DFT results

DFT (LDA) predicts that PbO (space group Pmn2_1) ((010) plane strained biaxially by +1.6%) (remark: doubtful; without LO-TO splitting) has a highest phonon wavenumber at q = 0 (without LO–TO splitting) of 411 1/cm.
DFT-PBE predicts that InLiCs2Cl6 (space group Fm-3m) (remark: without LO-TO splitting) has a highest phonon wavenumber at q = 0 (without LO–TO splitting) of 260 1/cm. When InLiCs2Cl6 (R-3m) is measured, the highest zone-centre phonon is 321 cm⁻¹ (powder, Raman).
DFT-PBE gives SiO2 (space group C2/c) (remark: without LO-TO splitting) a highest phonon wavenumber at q = 0 (without LO–TO splitting) of 1220 1/cm. Experiment gives SiO2 (rutile (stishovite), P42/mnm) a highest zone-centre phonon of 967 cm⁻¹ (Raman scattering).
DFT (r2SCAN) predicts that layered hexagonal ScN (remark: without LO-TO splitting) has a highest phonon wavenumber at q = 0 (without LO–TO splitting) of 519 1/cm. In experiments on ScN (Fm-3m), the highest zone-centre phonon is 340.7 cm⁻¹ (film, spectroscopic ellipsometry).
DFT (LDA) predicts that CuBiSeO (space group P4/nmm) (external pressure of 5 GPa) (remark: without LO-TO splitting) has a highest phonon wavenumber at q = 0 (without LO–TO splitting) of 452 1/cm.
DFT-PBEsol predicts that BiInAu4 (space group R3) (uniaxially strained by +3% along [0001], zero transverse strain) (remark: without LO-TO splitting) has a highest phonon wavenumber at q = 0 (without LO–TO splitting) of 172 1/cm.
DFT-PBEsol predicts that HfGeSi2O8 (space group Pmmm) (remark: without LO-TO splitting) has a highest phonon wavenumber at q = 0 (without LO–TO splitting) of 928 1/cm.
DFT-PBEsol predicts that Sn3HfO8 (space group Pmmm) (remark: without LO-TO splitting) has a highest phonon wavenumber at q = 0 (without LO–TO splitting) of 761 1/cm.